Simulation summary

- FeTiLa2O6 in P4/mmm: CHGNet 0.3.0 (machine-learned potential) volume 12.4 Å³ per atom
- InSbSeTe2, two-dimensional crystal, in the unit cell of BiSbSeTe2: WC (remark: doubtful) electron affinity 4.89 eV
- AlGaIn2SbAs3 in Cm, ε_[100] = -1.5%, uniaxial: DFT (LDA) volume 26.1 Å³ per atom
- C40 CrSi2, uniaxial strain ∥ [0001]: +2.4%, transverse dimensions constant: PET-OMat-S+D3(BJ) (machine-learned potential) energy relative to the unstrained cell 7.448 meV/atom, uniaxial stress, positive in tension 8.443 GPa
- Co3PtSiS2 in R-3m, under an applied pressure of 5 GPa: DFT-PBEsol net magnetic moment 0.31 μB per atom
- NiBaS2 in P4/nmm, ε_[110] = -2%, uniaxial: DFT-PBEsol energy relative to the unstrained cell 4.141 meV/atom, uniaxial stress, positive in tension -3.179 GPa
- orthorhombic BaF2: DFT-PBE calculated smallest direct gap 6.954 eV [experiment: BaF2 (Fm-3m): smallest direct gap 11.0 eV (far-UV reflectance)]
- LaVO3 in R-3c: DFT-PBEsol density of states within about 0.2 eV of the Fermi level 0.561 states/eV per atom, spin polarisation near the Fermi level 96.37 %, largest spin moment on one atom 1.669 μB [experiment: LaVO3 (phase not stated): ordered moment 1.3 μB (for V, C-type antiferromagnetic phase, approximate)]
- SrBaF4 in P4/mmm: PET-MAD-S 1.6 (machine-learned potential) bulk modulus 66 GPa
- B3PAsSb in P3m1: DFT-PBE bulk modulus 125 GPa
- NbW3Mo2 in Amm2, +2.25% uniaxial strain along [010]: DFT-PBEsol volume 16.0 Å³ per atom
- Ga3InSe3S in P3m1, biaxial ε_∥ = +0.75%, (0001) plane: PBE0@PBE calculated band gap 1.88 eV
- K3GaSe3 in P21/c, -3% biaxial strain in the (010) plane: MACE-MPA-0+D3(BJ) (machine-learned potential) energy relative to the unstrained cell 8.601 meV/atom, mean in-plane stress, positive in tension -1.569 GPa
- Ni3CoGe2Si2 in Pmm2, ε_[010] = -2.4%, uniaxial: PET-OMat-S (machine-learned potential) volume 12.3 Å³ per atom
- YLiPCl in R3m, (0001) in-plane biaxial strain of +2.25%, no out-of-plane cell relaxation: DFT (LDA) hole mass (harmonic mean over directions) 2.112 m_e
- SnSiC2 in P-6m2: DFT-r2SCAN (remark: doubtful: it includes the strain energy of another functional's geometry) formation energy 1.05 eV per atom
- Zn5Mg3Te8 in Pm: DFT-PBE mean electron effective mass 0.12 electron masses
- Sn2Pb2TeSSe2 in P4/mmm: DFT-r2SCAN lattice constant a 4.357 Å, lattice constant c 36.87 Å, density 6.901 g/cm³, mean distance to the nearest neighbour 3.009 Å, shortest distance from Pb to its first shell of neighbours 2.892 Å, longest distance from Pb to its first shell of neighbours 3.232 Å
- Au2RbK in Fm-3m: DFT-PBE (remark: without LO-TO splitting) highest zone-center phonon frequency 93 cm⁻¹
- PdC6 in P6/mmm: r2SCAN+rVV10 volume 9.6 Å³ per atom
- rhombohedral Bi in R-3m: DFT (LDA) (remark: doubtful: the k-mesh, or the interpolation on it, may be too coarse) density of states within about 0.2 eV of the Fermi level 0.061 states/eV per atom
- TiHf2GeO8 in P2, ε_[001] = +0.75%, uniaxial: PET-MAD-S 1.6 (machine-learned potential) volume 12.4 Å³ per atom
- bct Sn in I4/mmm: rVV10 density of states within about 0.4 eV of the Fermi level 0.575 states/eV per atom, energy relative to the β-tin structure 19.27 meV/atom
- HfSiC2 in P6_3mc, under an applied pressure of 7.5 GPa: WC volume 12.7 Å³ per atom